Simulation summary

DFT (PBEsol) predicts that B5N4P (#44) has a volume of 6.9 Å³/atom.

r2SCAN+SOC predicts that LaCo2Ge2 (#139) has a volume of 17.0 Å³/atom.

optPBE-vdW gives Y3PdIn2Al3 (#189) a volume of 22.3 Å³/atom.

MACE-MPA-0 (machine-learned potential) predicts that ordered Cs0.5Rb0.5O (#20) has a volume of 26.3 Å³/atom.

When BaNiO3 (P63/mmc) is measured, the volume is 13.20 Å³/atom (diffraction). r2SCAN+rVV10 predicts that 2H-BaNiO3 (P63/mmc) has a volume of 13.0 Å³/atom.

SevenNet-l3i5 (machine-learned potential) predicts that SrCu3O4 (P4/mmm) has a volume of 13.8 Å³/atom.

MACE-MPA-0 (machine-learned potential) predicts that Ta2RuAl3 (#194) has a volume of 15.5 Å³/atom.

DFT (PBEsol) predicts that GeSi6C (R3m) (+2.4% uniaxial strain along [1-100]) has a volume of 18.3 Å³/atom.

DFT (r2SCAN) predicts that TiRhCu (#15) (under biaxial strain of +4.5% in the (010) plane) has a volume of 14.6 Å³/atom.

r2SCAN+SOC gives TiMoSb (#107) a volume of 17.4 Å³/atom.

PET-OMAD-S (machine-learned potential) predicts that ordered PtSi0.25Ge0.75 (#6) has a volume of 15.8 Å³/atom.

DFT (r2SCAN) gives Ca3Zn2Ga (#123) a volume of 24.3 Å³/atom.

PET-OMat-S (machine-learned potential) predicts that BaLa (#164) has a volume of 47.7 Å³/atom.

DFT (PBEsol) gives BaMgPt2Si (I-4m2) a volume of 20.5 Å³/atom.

PET-OMat-S (machine-learned potential) predicts that CdHg4Zn3S8 (#156) has a volume of 24.2 Å³/atom.

DFT (r2SCAN) gives HgHfBr6 (#148) a volume of 30.4 Å³/atom.

PET-OMAD-S (machine-learned potential) predicts that ScHfAuZn (#99) has a volume of 18.2 Å³/atom.

Experimentally, CdS (F-43m) has a volume of 24.81 Å³/atom (diffraction). DFT-LDA predicts that CdS (#160) has a volume of 24.4 Å³/atom.

DFT (PBEsol) gives MnNiF6 (#148) a volume of 11.5 Å³/atom.

DFT (PBEsol) gives ZrTiPbS2 (#63) a volume of 20.0 Å³/atom.

When CsAgCl2 (Cmcm) is measured, the volume is 29.84 Å³/atom (diffraction). DFT-LDA gives CsAgCl2 (P4/nmm) a volume of 28.0 Å³/atom.

r2SCAN-L gives PtCd2 (#225) a volume of 22.3 Å³/atom.

DFT (PBEsol) gives Y2ZnAl (#44) a volume of 22.3 Å³/atom.

Measurements on TiZn3 (Pm-3m) find a volume of 15.20 Å³/atom (diffraction). DFT-LDA predicts that L12 TiZn3 (#221) has a volume of 13.8 Å³/atom.